First-principles data

Formula & Symmetry & System & Functional & Remark & Result & lab value \\
\hline
rhombohedral BiScSb$_{2}$S$_{6}$ & No. 160 & - & HSE06+D3(BJ) & without LO-TO splitting & maximum zone-center phonon frequency (no LO-TO splitting) 342 1/cm & - \\
orthorhombic CuAuSn$_{8}$ & No. 21 & - & DFT (PBEsol) & - & ΔH$_{f}$ -0.07 eV/atom & - \\
ilmenite-type ZnSnO$_{3}$ & - & - & DFT-LDA & - & ΔH$_{f}$ -1.87 eV/atom & - \\
monoclinic Lu$_{6}$N$_{3}$S$_{2}$O & No. 12 & - & DFT (PBEsol) & without LO-TO splitting & maximum zone-center phonon frequency (no LO-TO splitting) 484 1/cm & - \\
orthorhombic Se & No. 63 & - & BEEF-vdW & - & volume per atom 35.7 Å3/atom & Se (P21/c): volume = 30.13 Å³/atom (diffraction) \\
monoclinic Li$_{2}$Al$_{2}$Se$_{3}$Te & No. 5 & - & HSE06 hybrid DFT & - & theoretical band gap E$_{g}$ 3.54 eV & - \\
monoclinic Ir$_{2}$Rh$_{2}$Cu & No. 8 & under an applied pressure of 5 GPa & r²SCAN+SOC & - & density of electronic states g(E) within roughly 0.2 eV on either side of the Fermi level 0.943 states/eV per atom & - \\
tetragonal ZrAu & No. 129 & - & HSE06 hybrid DFT & - & volume per atom 19.8 Å3/atom & - \\
Hf3Zr2S6Se4 & P3m1 & at 0.5 GPa & rVV10 & without LO-TO splitting & maximum zone-center phonon frequency (no LO-TO splitting) 325 1/cm & - \\
anhydrite (CaSO4) & Cmcm & - & DFT (PBEsol) & without LO-TO splitting & maximum zone-center phonon frequency (no LO-TO splitting) 1126 1/cm & highest zone-centre phonon = 1160 cm⁻¹ (Raman) \\
orthorhombic WMoRu$_{2}$ & No. 47 & at the lattice parameters of WMoPt$_{2}$ & DFT-LDA & - & theoretical band gap E$_{g}$ 0.00 eV & - \\
Ti2Pt2Cu2InAl & P-4m2 & - & DFT-LDA & doubtful: it includes the strain energy of another functional's geometry & ΔH$_{f}$ -0.61 eV/atom & - \\
Cu2As & Fm-3m & on the lattice of Rh2As & r2SCAN meta-GGA & - & density of electronic states g(E) within roughly 0.2 eV on either side of the Fermi level 0.395 states/eV per atom; average band velocity magnitude at E$_{F}$ 7.952 10⁵ m/s & - \\
monoclinic KNaCu$_{2}$TeSe & No. 12 & - & r2SCAN meta-GGA & - & theoretical band gap E$_{g}$ 0.72 eV & - \\
Cd2Hg3SSeTe3 & Cm & - & DFT (PBEsol) & - & volume per atom 31.1 Å3/atom & - \\
BaCd2 & P6/mmm & - & DFT (PBEsol) & - & density of electronic states g(E) within roughly 0.2 eV on either side of the Fermi level 0.749 states/eV per atom; modulus of rigidity (Hill average) 11.34 GPa; Young's modulus E in the Hill approximation 29.55 GPa; single-crystal elastic constant C11 64.55 GPa; single-crystal elastic constant C12 29.26 GPa; single-crystal elastic constant C13 21.99 GPa & - \\
hexagonal VIrCo & No. 194 & biaxially strained by +0.75% in the (0001) plane & r2SCAN meta-GGA & - & out-of-plane strain ε$_{⊥}$ for the (0001) orientation -0.405 % & - \\
cubic MgScIrRh & No. 216 & - & DFT (PBEsol) & - & Debye temperature from elastic constants 363.4 K & - \\
rhombohedral CsSr$_{2}$O$_{6}$I & No. 148 & - & r2SCAN meta-GGA & - & electron effective mass 0.56 m_e & - \\
Hf3TiO8 & P-43m & - & HSE06 hybrid DFT & - & theoretical min. direct gap 5.256 eV & - \\
L12 TaRh$_{3}$ & - & -1.2% uniaxial strain parallel to [110] & HSE06 hybrid DFT & without LO-TO splitting & maximum zone-center phonon frequency (no LO-TO splitting) 254 1/cm & - \\
CdZnO2 & Pmc21 & - & evGW@r²SCAN & - & theoretical band gap E$_{g}$ 1.20 eV & - \\
orthorhombic ZrAgPdAu & No. 47 & - & HSE06 hybrid DFT & - & theoretical band gap E$_{g}$ 0.00 eV & - \\
V2CoSi2 & Immm & - & r2SCAN meta-GGA & - & ΔH$_{f}$ -0.46 eV/atom & - \\